Calculated properties

[r²SCAN] collinsite (Ca2Mg(PO4)2·2H2O): E_f = -2.44 eV per atom
[r²SCAN] Ba2Pd9Sb3 in C2/c: E_f = -0.62 eV per atom
[r²SCAN] Sc2RuSi2 in C2/m: E_f = -0.93 eV per atom
[r²SCAN] Zn5Se4S in I-4: E_f = -0.87 eV per atom
[r2SCAN+rVV10] Bi2SeS2 in Pnma: E_f = -0.44 eV per atom
[HSE06] Ca(SCN)2 (calcium thiocyanate) in C2/c: E_f = -0.41 eV per atom
[r²SCAN] Mn3Al in Fm-3m: E_f = -0.16 eV per atom
[LDA] Sn2Sb2Te5 in P-3m1: E_f = -0.19 eV per atom
[r2SCAN+rVV10] ordered InTe0.5Se0.5 in P-6m2: E_f = -0.53 eV per atom
[r2SCAN-L] OsAl in Pm-3m: E_f = -0.41 eV per atom; vs expt.: formation enthalpy = -0.399 eV/atom (powder, direct synthesis calorimetry)
[r²SCAN] PtSe in P4_2/mmc: E_f = -0.38 eV per atom
[r2SCAN+rVV10] CePdIn4 in Cmcm: E_f = -0.59 eV per atom
[r2SCAN+U] MgCr2O4 in Fd-3m: E_f = -2.62 eV per atom; vs expt.: formation enthalpy = -1783.6 kJ/mol (picrochromite, 298.15 K)
[r2SCAN+rVV10] HfZr2N4 in Cmcm: E_f = -1.85 eV per atom
[r²SCAN] GaHf3N2 in P6_3/mmc: E_f = -1.46 eV per atom
[r2SCAN+rVV10] Y2AlTe in Cmcm: E_f = -1.07 eV per atom
[r²SCAN] Sr16Y7InTa8O48 in I4/m: E_f = -3.40 eV per atom
[r2SCAN+rVV10] Sc6CoCu5 in Immm: E_f = -0.26 eV per atom
[r²SCAN] HfSi2O6 in Ibam: E_f = -3.14 eV per atom
[PBEsol] Ti2CN in R-3m: E_f = -1.45 eV per atom
[r2SCAN+U] MnVO4 in Cmcm: E_f = -2.19 eV per atom
[HSE06] As2O5 in P41212: E_f = -1.12 eV per atom; vs expt.: As2O5 (P212121): formation enthalpy = -924.9 kJ/mol
[r²SCAN] CaC2O4 (calcium oxalate) in Pmna: E_f = -1.96 eV per atom; vs expt.: CaC2O4 (phase not stated): formation enthalpy = -1360.6 kJ/mol (single crystal, 298 K)
[r²SCAN] YHf2N3 in P-3m1: E_f = -1.91 eV per atom
[r²SCAN] alpha-silver metavanadate in C2/c: E_f = -1.85 eV per atom
[r²SCAN] Ga2Se3 (digallium triselenide) in P6_1: E_f = -0.69 eV per atom; vs expt.: Ga2Se3 (phase not stated): formation enthalpy = -406 kJ/mol, or -0.841 eV/atom (298 K, emf cell)
[r²SCAN] MgRh2Te4 in C2/m: E_f = -0.44 eV per atom
[r²SCAN] KMgAs in P4/nmm: E_f = -0.86 eV per atom
[r2SCAN+D4] AlGePo in R-3m: E_f = -0.17 eV per atom
[r²SCAN] V72CrGe23N24 in Fmm2: E_f = -0.80 eV per atom
[r²SCAN] MgTi3C in Pm-3m, non-spin-polarized: E_f = -0.39 eV per atom
[r²SCAN] Y2Ir in Pnma: E_f = -0.74 eV per atom